DFT results

[r2SCAN+rVV10] GaIn3SSe3 [No. 6], 2D sheet, 2-layer (remark: doubtful): valence band maximum below the vacuum level = 6.05 eV
[DFT (PBE)] SSeW [No. 164], 2D sheet, 2-layer: valence band maximum below the vacuum level = 4.47 eV
[DFT (PBEsol)] ordered Sr0.5Ca0.5H2, slab model of the (010) surface, thickness t ≈ 14 Å (ordered-cell indices), Cl substitution at the outermost H sites: valence band maximum below the vacuum level = 5.43 eV
[PBE0@PBE] C [Fd-3m], (110) surface, 16.4 Å film, hydrogen-capped: valence band maximum below the vacuum level = 3.87 eV
[PBEsol+D3(BJ)] (110)-oriented ordered Cd0.5Hg0.5Te surface [No. 26], 8.0 Å thick film: valence band maximum below the vacuum level = 5.11 eV
[r2SCAN+D3(BJ)] 4H-tin disulfide, 2D sheet, layer number N = 1: valence band maximum below the vacuum level = 7.09 eV; vs measured: SnS2 (P-3m1): ionisation energy = 6.44 eV (single crystal, 300 K, slight surface contamination, possible band bending, XPS)
[HSE06@PBE] γ-gallium selenide, 2D sheet, layer number N = 1: valence band maximum below the vacuum level = 6.30 eV; vs measured: GaSe (P-6m2): ionisation energy = 5.4 eV (ultraviolet photoemission in ultrahigh vacuum)
[DFT-LDA] tetragonal tin monoxide, 2D sheet, layer number N = 1: valence band maximum below the vacuum level = 5.46 eV; vs measured: SnO (P4/nmm): ionisation energy = 4.65 eV (film, p-type, measured in air, photoelectron spectroscopy in air)
[PBE+D3(BJ)] BiSbSeTe2 [No. 160], 2D sheet, 3-layer (remark: doubtful): valence band maximum below the vacuum level = 4.93 eV
[DFT (PBE)] (010)-oriented tantala surface [No. 65], 13.0 Å thick film: valence band maximum below the vacuum level = 5.54 eV
[r2SCAN meta-GGA] indium gallium aluminum antimonide (In2GaAlSb4) [No. 8], (010) slab, 9.1 Å thick film: valence band maximum below the vacuum level = 4.87 eV
[DFT-LDA] (11-20)-oriented ordered In0.5Al0.5N surface [No. 160], 6.6 Å thick film: valence band maximum below the vacuum level = 5.53 eV
[DFT (PBEsol)] (11-20)-oriented lanthanum yttrium sulfide surface [No. 156], 4.5 Å thick film: valence band maximum below the vacuum level = 5.02 eV
[HSE06 hybrid DFT] lead tin selenide (Pb2SnSe3) [No. 71], (100) slab, 4.3 Å thick film: valence band maximum below the vacuum level = 5.10 eV
[DFT-LDA] (110)-oriented ordered Si1.5Ge0.5C surface [No. 20], 4.6 Å thick film: valence band maximum below the vacuum level = 4.44 eV
[DFT (PBEsol)] quartz (silica) [No. 154], (0001) slab, 9.1 Å thick film: valence band maximum below the vacuum level = 8.36 eV; vs measured: SiO2 (amorphous): ionisation energy = 9.4 eV
[DFT (PBEsol)] (11-20)-oriented GeSi2 surface [No. 156], H-terminated 3.9 Å slab: valence band maximum below the vacuum level = 5.01 eV
[r2SCAN+D4] InTeI [P21/c], sheet, 2 layers: valence band maximum below the vacuum level = 6.35 eV
[DFT (PBE)] (001)-oriented cubic ClCsO4 surface, 4.0 Å thick film: valence band maximum below the vacuum level = 6.78 eV
[DFT (PBEsol)] sanmartinite (zinc tungstate), (001) slab, 10.0 Å thick film: valence band maximum below the vacuum level = 7.79 eV
[PBEsol+D3(BJ)] (010)-oriented CGe2Si2Sn surface [No. 8], 7.4 Å thick film: valence band maximum below the vacuum level = 4.60 eV
[DFT (PBE)] (11-20)-oriented AlAsInP surface [No. 160], 4.1 Å thick film: valence band maximum below the vacuum level = 5.57 eV
[HSE06@PBE] (11-20)-oriented CdSSeZn surface [No. 160], 4.1 Å thick film: valence band maximum below the vacuum level = 6.68 eV
[DFT (PBE)] (110)-oriented zincblende aluminum nitride surface, 9.3 Å thick film: valence band maximum below the vacuum level = 5.67 eV; vs measured: AlN (P63mc): ionisation energy = 9.5 eV (air-exposed epitaxial film, unchanged after sputter and anneal, synchrotron ARUPS)